Simulation summary

## Ba2HfPbO6 (P4/mmm), at 2.5 GPa
WC results
theoretical band gap: 0.6 eV

## ordered SrZr0.5Ti0.5O3 (P4/mmm, no. 123), at 15 GPa
GW (G0W0@PBEsol) results
theoretical band gap: 4.2 eV

## ordered Sn0.5Ge2.5N4 (R-3m, no. 166)
HSE06@PBE results
theoretical band gap: 2.2 eV

## In3SSe2 (Cm, no. 8), +2% biaxial (100) strain at constant perpendicular cell length
PBE+D3(BJ) results
theoretical band gap: 0.3 eV

## GaAl2PAs2 (P3m1)
GLLB-SC results
theoretical band gap: 2.3 eV

## CsLiS (P63/mmc, no. 194)
GW (G0W0@PBE) results
theoretical band gap: 3.9 eV

## Ag3Bi2ScSe6 (P-3m1)
r²SCAN results
theoretical band gap: 0.9 eV

## MnSe3Sn (R3, no. 146), uniaxial strain ∥ [0001]: -1%
GGA-PBE results
theoretical band gap: 0.0 eV

## O2SnZn (P4mm, no. 99)
PBEsol+D3(BJ) results
theoretical band gap: 1.4 eV

## C6Si5Sn (P3m1, no. 156)
HSE06@PBE results
theoretical band gap: 1.6 eV

## ordered InSe0.5S0.5 (Pm, no. 6), ordered Pm structure with 61% unlike-atom pairs
HSE06@PBE results
theoretical band gap: 1.2 eV

## GaLuO3 (P63/mmc, no. 194), +1% biaxial (0001) strain at constant perpendicular cell length
HSE06@PBE results
theoretical band gap: 4.3 eV

## tetragonal indium monotelluride (I4/mcm, no. 140), uniaxial strain ∥ [110]: -2.25%
GGA-PBE results
theoretical band gap: 0.0 eV
lab value: unstrained InTe (I4/mcm): band gap = 0.22 eV (polycrystal, optical absorption)

## Bi2Li3PS6 (P-3m1, no. 164)
r²SCAN results
theoretical band gap: 0.6 eV

## Al6NP3Sb2 (P3m1, no. 156), at 4.5 GPa
r²SCAN results
theoretical band gap: 0.0 eV

## 2H-tungsten diselenide
r2SCANh results
theoretical band gap: 1.5 eV
lab value: band gap = 1.3 eV (2H, time-resolved ARPES)

## MgO8SnV2 (Amm2, no. 38)
GGA-PBE results
theoretical band gap: 0.9 eV

## WMoO6 (P4cc), -1% biaxial strain in the (100) plane
RPBE results
theoretical band gap: 0.8 eV

## H2Li2OS (Pm, no. 6)
GW (G0W0@PBE) results
theoretical band gap: 5.3 eV

## Si2TiW (Imm2, no. 44), uniaxial strain ∥ [001]: -1%
GGA-PBE results
theoretical band gap: 0.0 eV

## Al2GaSb3 (P3m1, no. 156)
GW (G0W0@PBE) results
theoretical band gap: 1.1 eV

## As3Cl3Sn2Sr2 (Cm, no. 8), -2.25% biaxial (100) strain at constant perpendicular cell length
rev-vdW-DF2 results
theoretical band gap: 0.0 eV

## In2Te5 (I4/m)
LAK results
theoretical band gap: 1.6 eV

## ordered In0.5Ga0.5Te (P-6m2, no. 187)
PBE0@PBE results
theoretical band gap: 1.4 eV

## AlAuOSe (R3m, no. 160)
PBE+D3 results
theoretical band gap: 0.0 eV

## L12 LaPb3 (Pm-3m)
r2SCAN+D3(BJ) results
theoretical band gap: 0.0 eV
lab value: band gap = 0 eV (a metal, no gap)

## HgSe6Zn5 (Pm, no. 6), +2% equibiaxial strain in (001)
r²SCAN results
theoretical band gap: 1.1 eV

## MgPbSe2 (R3m, no. 160)
r2SCAN0 results
theoretical band gap: 2.5 eV

## In2Al2N3P (Pmm2), +1.5% biaxial strain in the (001) plane
r²SCAN results
theoretical band gap: 0.0 eV

## AlLuO6Sc2 (R3, no. 146)
HSE03 results
theoretical band gap: 6.0 eV

## Li2TaNbO6 (R-3), -2% biaxial strain in the (10-10) plane
HSE06@PBE results
theoretical band gap: 4.8 eV

## Hf4PtSi3 (Pm, no. 6), +3% equibiaxial strain in (001)
r²SCAN results
theoretical band gap: 0.0 eV